Crystal  Space group  Case  expt.  Theory  Remark  Result
SrPdIrAl5  Imm2  -  -  r²SCAN+rVV10  -  enthalpy of formation -0.7 eV atom⁻¹
Y4As3  R-3m  at a pressure of 4 GPa  -  optPBE-vdW  -  mean density of states in a window of roughly ±0.2 eV centred on E_F 0.395 states/eV per atom
Ba5Cd  C2/m  -  -  r2SCAN  -  enthalpy of formation -0.1 eV atom⁻¹
HfZrFe4  P-3m1  on the lattice of HfTiFe4  -  PBEsol  -  mean density of states in a window of roughly ±0.4 eV centred on E_F 1.128 states/eV per atom; spin polarisation near the Fermi level -10.94 %; arithmetic mean of the Voigt and Reuss shear moduli 80.98 GPa; modulus of elasticity (Hill average) 195.3 GPa; stiffness matrix element C11 199.0 GPa; stiffness matrix element C12 44.00 GPa
CsHgGaF6  P312  -  -  SCAN0  -  calculated band gap 6.2 eV
Ta2Cd  I4/mmm  -  -  MS-B86bl  -  mean density of states in a window of roughly ±0.2 eV centred on E_F 1.064 states/eV per atom; mean Fermi speed 3.271 10⁵ m/s
Ti2P2O9  P21/c  +1.6% strain along the [010] axis, no transverse cell relaxation  -  HSE06  -  calculated band gap 4.7 eV
CrFe2Ni5  I4/mmm  -3% biaxial strain parallel to (001)  -  LDA (VWN)  doubtful  mean density of states in a window of roughly ±0.2 eV centred on E_F 1.024 states/eV per atom; spin polarisation near the Fermi level -62.53 %; maximum atom-resolved spin moment 2.233 μB
TiNi3  Pmmn  -  TiNi3 (P63/mmc): volume 11.67 Å³/atom (diffraction)  HSE06  -  atomic volume 11 Å3/atom
ScInPbCl6  P312  -  -  r2SCAN  -  effective mass of electrons 3.59 m₀
magnesium aluminum oxide  R3m  uniaxial strain ε = -1.2% along [11-20]  unstrained MgAl2O4 (Fd-3m): volume 9.45 Å³/atom (diffraction)  HSEsol  -  atomic volume 9 Å3/atom
Ni2Ge  P63/mmc  -1.6% uniaxial strain along [11-20]  -  PET-OMAD-S (machine-learned potential)  -  atomic volume 11 Å3/atom
In3AlP2Sb2  Amm2  -  -  PET-MAD-S 1.6 (machine-learned potential)  -  B_0 55 GPa
2H delafossite cuprous chromite  -  +1.5% biaxial strain parallel to (0001)  unstrained CuCrO2 (R-3m): ordered moment 2.8 μB (single crystal, for Cr, 5 K, neutron diffraction)  PBEsol  -  maximum atom-resolved spin moment 2.833 μB; magnetocrystalline anisotropy energy (positive for an easy axis) 0.015 meV/atom; magnetocrystalline anisotropy constant K (K > 0 for an easy axis) 0.226 MJ/m³; μ_orb of the most magnetic element -0.031 μB; elastic strain energy 3.410 meV/atom; mean in-plane stress σ_∥ (positive = tensile) 3.628 GPa
CsCuZnSe2  Cmme  -  -  r2SCAN  -  calculated lowest direct band-gap energy E_dir 2.406 eV
La2MnPt3As4  P-4m2  spins ferromagnetic  -  PBEsol  -  mean density of states in a window of roughly ±0.4 eV centred on E_F 0.507 states/eV per atom; spin polarisation near the Fermi level -33.07 %; maximum atom-resolved spin moment 3.381 μB